Calculated properties

Experiment gives La2O3 (P-3m1) a bulk modulus of 102 GPa (powder, high-pressure X-ray diffraction). r²SCAN predicts that hexagonal La2O3 in P-3m1 has a bulk modulus of 122 GPa.
Experimentally, C (diamond, Fd-3m) has a bulk modulus of 442 GPa (isothermal). r²SCAN+rVV10 predicts that orthorhombic carbon (C) in Immm has a bulk modulus of 47 GPa.
r²SCAN gives orthorhombic AlSiAs in Pmn2₁ a bulk modulus of 81 GPa.
r²SCAN+rVV10 gives rhombohedral InLuN₂ in R-3m a bulk modulus of 191 GPa.